We ran PBEsol+D3 on Zn7S5Se2 (I-4m2) (+3.38% shear strain between [001] and [100]) and found that its harmonic mean of the directional hole effective masses is 0.362 mₑ.
When Ga$_{7}$InP$_{5}$As$_{3}$ (Cm, monoclinic) is calculated with vdW-DF-C09, the harmonic mean of the directional hole effective masses is 0.140 mₑ.
When ZnMgO$_{2}$ (Pm, monoclinic) (+2% biaxial strain in the (010) plane, other dimensions held) is calculated with DFT-PBE, the harmonic mean of the directional hole effective masses is 0.866 mₑ, the energy difference ΔE with respect to the unstrained lattice is 7.513 meV/atom and the avg. in-plane stress (+ = tension) is 5.008 GPa.
We ran optB88-vdW on HfSiO4 (Fmmm) (-1.6% uniaxial strain along [010]) (remark: doubtful) and found that its harmonic mean of the directional hole effective masses is 1.826 mₑ.
We ran DFT-PBEsol on ilmenite-type ZnGeO3 (R-3) (at 1.5 GPa) and found that its harmonic mean of the directional hole effective masses is 2.161 mₑ.
When GaAl3N4 (P-43m) is calculated with WC, the harmonic mean of the directional hole effective masses is 0.628 mₑ.
When Na2Zn2O3 (P43212) (-1% biaxial strain in the (100) plane) is calculated with DFT (LDA), the harmonic mean of the directional hole effective masses is 0.881 mₑ.
When CaMg$_{2}$PBi (P3m1, trigonal) is calculated with DFT-PBEsol, the harmonic mean of the directional hole effective masses is 0.202 mₑ.
We ran DFT-PBE on ZnCdTe$_{2}$ (P$\bar{4}$m2, tetragonal) (+1.6% uniaxial strain along [001], other dimensions held) and found that its harmonic mean of the directional hole effective masses is 0.142 mₑ, its energy difference ΔE with respect to the unstrained lattice is 1.151 meV/atom and its uniaxial stress (tension positive) is 0.856 GPa.
We ran DFT-PBEsol on Zn$_{5}$CdSeTe$_{5}$ (P3m1, trigonal) and found that its harmonic mean of the directional hole effective masses is 0.242 mₑ.
We ran mBJ on disilicon dinitride oxide (Cmc2$_{1}$, orthorhombic) (-1.2% biaxial strain in the (010) plane) and found that its harmonic mean of the directional hole effective masses is 3.175 mₑ.
We ran mBJ on Al$_{4}$SiO$_{8}$ (C2/m, monoclinic) (at 1.5 GPa) (remark: doubtful) and found that its harmonic mean of the directional hole effective masses is 5.911 mₑ.
We ran WC on AlGa$_{3}$P$_{3}$As (Cm, monoclinic) (-3% uniaxial strain along [010]) and found that its harmonic mean of the directional hole effective masses is 0.195 mₑ, its energy difference ΔE with respect to the unstrained lattice is 7.890 meV/atom and its uniaxial stress (tension positive) is -4.000 GPa.
When Ge$_{8}$SSe$_{7}$ (Cm, monoclinic) is calculated with rev-vdW-DF2, the harmonic mean of the directional hole effective masses is 0.405 mₑ.
We ran DFT-PBE on BST50 (Pm, monoclinic) (+3% uniaxial strain along [100]) (remark: doubtful) and found that its harmonic mean of the directional hole effective masses is 1.271 mₑ.
We ran DFT-r2SCAN on barium monoxide (P4/nmm, tetragonal) and found that its harmonic mean of the directional hole effective masses is 1.682 mₑ.
We ran DFT-PBE on yttrium tantalate (P2$_{1}$, monoclinic) (+2.25% shear strain between [001] and [010]) and found that its harmonic mean of the directional hole effective masses is 1.873 mₑ.
When Al$_{5}$GaAs$_{6}$ (Pmm2, orthorhombic) (+3% biaxial strain in the (001) plane) is calculated with GLLB-SC, the harmonic mean of the directional hole effective masses is 0.227 mₑ.
When In3GaTeSe3 (Cm) (-1% uniaxial strain along [001]) is calculated with optB86b-vdW (remark: doubtful: the gap is so narrow that the bands may be inverted), the harmonic mean of the directional hole effective masses is 0.107 mₑ.
When Mg4Zn3O7 (R-3m) (+1.5% uniaxial strain along [1-100]) is calculated with DFT-r2SCAN, the harmonic mean of the directional hole effective masses is 1.288 mₑ, the energy difference ΔE with respect to the unstrained lattice is 1.722 meV/atom and the uniaxial stress (tension positive) is 4.002 GPa.
We ran DFT-PBEsol on Sc$_{2}$YLaO$_{6}$ (P$\bar{3}$m1, trigonal) (remark: doubtful) and found that its harmonic mean of the directional hole effective masses is 1.616 mₑ.
We ran DFT-PBEsol on LiGaSiO4 (I212121) (at 3 GPa) (remark: doubtful) and found that its harmonic mean of the directional hole effective masses is 6.125 mₑ.
When NbTaLi$_{2}$O$_{6}$ (R3, rhombohedral) (+4.5% shear strain between [1-100] and [11-20]) is calculated with DFT-PBE, the harmonic mean of the directional hole effective masses is 1.908 mₑ.
When B4 magnesia is calculated with DFT (LDA), the harmonic mean of the directional hole effective masses is 0.920 mₑ, the Voigt–Reuss–Hill shear modulus is 46.97 GPa, the isotropic Young's modulus in the Voigt–Reuss–Hill (VRH) scheme is 124.8 GPa, the second-order elastic constant C$_{11}$ is 199.4 GPa and the second-order elastic constant C$_{12}$ is 104.9 GPa. Experimentally, MgO (Fm-3m) has a shear modulus of 131 GPa and a Young's modulus of 294.7 GPa (ceramic, 298 K, density 3.506 g/cm3).
When Al$_{2}$PAs (R3m, rhombohedral) is calculated with DFT-PBE, the harmonic mean of the directional hole effective masses is 0.285 mₑ.
We ran DFT-PBE on Y3CdAlS7 (P63) (+1.5% biaxial strain in the (0001) plane, other dimensions held) (remark: doubtful) and found that its harmonic mean of the directional hole effective masses is 0.868 mₑ.
When HfTi3O8 (Cmmm) (+3% biaxial strain in the (100) plane) is calculated with GLLB-SC, the harmonic mean of the directional hole effective masses is 2.509 mₑ.
When orthorhombic tridymite (silicon dioxide) (C222$_{1}$, orthorhombic) (+4.5% uniaxial strain along [010], other dimensions held) is calculated with PBE+D4, the harmonic mean of the directional hole effective masses is 3.131 mₑ.
When Ti$_{2}$ZrHfO$_{8}$ (Pm, monoclinic) is calculated with RPBE (remark: doubtful), the harmonic mean of the directional hole effective masses is 2.696 mₑ.
We ran DFT (LDA) on SnCdMgGeO$_{6}$ (R3, rhombohedral) and found that its harmonic mean of the directional hole effective masses is 1.968 mₑ.
When Ba2BiTaO6 (Amm2) (on the lattice of Pb2BiTaO6) is calculated with DFT-PBEsol (remark: doubtful), the harmonic mean of the directional hole effective masses is 0.316 mₑ.
We ran DFT-PBEsol on a two-dimensional crystal of mercury dichloride and found that its harmonic mean of the directional hole effective masses is 1.334 mₑ.